Computed values

## RuPt (P-6m2)
PET-OMat-S (machine-learned potential) results
energy of formation: 0.11 eV/atom

## SnSSe (P3m1), 2D sheet, 1 monolayer
revTPSS results
computed band gap: 1.01 eV
lab value: SnSSe (alloy, P-3m1): band gap 1.59 eV (nanostructure, diffuse reflectance)

## InGaO3 (R-3), (0001) surface, 4.7 Å film
HSE06@PBE results
computed smallest direct gap: 3.036 eV
lab value: bulk InGaO3 (β-Ga2O3 type, C2/m): band gap 3.3 eV (approximate)

## Y<sub>4</sub>Sb<sub>2</sub>S<sub>3</sub> (P-6m2), germanium atom occupying an antimony lattice site (site 1 of 2), doped with 25% germanium
PBE results
remark: doubtful
net spin moment of the cell: 0.259 μB
largest spin moment on one atom: 0.027 μB

## ZrSSe, 2D sheet
revTPSS results
electron affinity: 5.28 eV

## Si<sub>3</sub>CGe<sub>2</sub> (P3m1), phosphorus atom occupying a carbon lattice site, ε<sub>biaxial</sub> = +2.25%, strain plane (0001) in the ordered-cell basis, doping level 1/4
PBEsol results
lattice constant a: 3.724 Å
lattice constant c: 9.035 Å
mean distance from the doped site to its nearest neighbour: 2.248 Å
change in volume per atom: 0.451 %

## SnSi3C2Ge2 (R3m), neutral Ge vacancy (3-fold site), 32-atom cell
PBEsol results
density of states within about 0.4 eV of the Fermi level: 0.200 states/eV per atom

## HfPtS<sub>2</sub>Se<sub>2</sub> (Pm), 2D sheet, 1 monolayer
PBE0@PBE results
computed smallest direct gap: 2.381 eV

## nickel(111) surface, slab thickness = 4.0 Å
PBE results
net moment: 0.71 μB/atom

## hexagonal WSi2 (P6422)
r2SCAN+D3(BJ) results
energy of formation: -0.31 eV/atom
lab value: WSi2 (C11 tetragonal, I4/mmm): formation enthalpy -22 kcal/mol

## InFeO<sub>3</sub> (R32), manganese atom occupying an iron lattice site, 1/8 substitution
PBE results
net spin moment of the cell: 1.001 μB
largest spin moment on one atom: 3.823 μB

## Fe3Ni5 (Amm2)
PET-OMat-S (machine-learned potential) results
volume: 10.5 Å³/atom

## ordered ZnSe<sub>0.5</sub>Te<sub>0.5</sub> (R3m)
HSE06@PBE results
computed band gap: 1.26 eV
lab value: ZnSe0.5Te0.5 (alloy, F-43m): band gap 2.12 eV

## Li8SiGeO8 (Amm2)
rigid-ion Morse (force field) results
transverse speed of sound in a polycrystal: 3.932 km/s
elastic Debye temperature: 619.8 K

## Zn<sub>3</sub>SeTe<sub>2</sub> (Imm2)
MACE-MPA-0 (machine-learned potential) results
remark: without LO-TO splitting
top optical phonon: 197 cm-1

## ordered CsCl<sub>0.2</sub>Br<sub>0.8</sub> (I4/m)
PBEsol results
mean electron mass: 0.37 m_e

## InAs (R-3m), under +0.8% of biaxial strain in the (111) plane
LAK results
remark: doubtful: the k-mesh, or the interpolation on it, may be too coarse
density of states within about 0.4 eV of the Fermi level: 0.484 states/eV per atom

## magnesium silicon nitride (R3m)
PBEsol results
volume: 10.8 Å³/atom

## arsenic(III) selenide, iodine atom occupying a selenium lattice site (site 1 of 3) in a sheet, doped with 16.7% iodine
HSEsol results
remark: doubtful
computed widest gap near the Fermi level: 0.216 eV
net spin moment of the cell: 1 μB

## Y<sub>3</sub>Sc<sub>2</sub>InN<sub>6</sub> (P3m1)
PET-OMat-S+D3(BJ) (machine-learned potential) results
bulk modulus: 172 GPa

## Au<sub>2</sub>InSn(100) surface (Pmn2<sub>1</sub>), slab thickness = 8.1 Å
PBE results
remark: doubtful: it includes the strain energy of another functional's geometry
surface energy: 0.56 J/m2

## ordered WSe<sub>1.5</sub>S<sub>0.5</sub> (Cm), 2D sheet, 1 monolayer
vdW-DF results
remark: doubtful
ionization energy: 5.38 eV

## fluorite-type platinum dialuminide(110) surface, slab thickness = 8.3 Å
optB86b-vdW results
work function: 4.60 eV

## PdPt<sub>3</sub>As<sub>8</sub> (R-3)
PET-OMAD-S (machine-learned potential) results
energy of formation: -0.48 eV/atom

## EuAl<sub>2</sub>Si<sub>2</sub>(11-20) surface (P-3m1), slab thickness = 6.3 Å
PBE results
remark: doubtful
density of states within about 0.2 eV of the Fermi level: 0.836 states/eV per atom
spin polarisation near the Fermi level: 69.52 %

## epsilon-lutetium(III) sulfide
PBEsol+D3 results
remark: doubtful
mean electron mass: 0.84 m_e

## ordered In<sub>0.5</sub>Ga<sub>0.5</sub>Te (I222)
HSE06 results
remark: doubtful: it includes the strain energy of another functional's geometry
energy of mixing from InTe and GaTe in the I4/mcm structure: 7.126 meV/atom

## Zn3SSeTe (P3m1), (11-20) surface, 6.1 Å film
PBEsol results
electron affinity: 3.76 eV

## ordered AlSe<sub>0.5</sub>S<sub>0.5</sub> (P-6m2)
PBE+D3(BJ) results
lattice constant a: 3.637 Å
lattice constant c: 16.04 Å

## ordered SnS<sub>1.75</sub>Se<sub>0.25</sub> (P1), neutral selenium on the tin site (site 3 of 4), 24-site supercell
HSE06@PBE results
computed widest gap near the Fermi level: 1.640 eV
computed gap between filled and empty levels: 1.640 eV

## zinc-blende SiGe (F-43m), (110) surface, 11.9 Å film, hydrogen-capped
LDA results
ionization energy: 4.60 eV

## cristobalite-like germanium(IV) selenide(110) surface (I-42d), slab thickness = 6.1 Å
r²SCAN results
ionization energy: 5.91 eV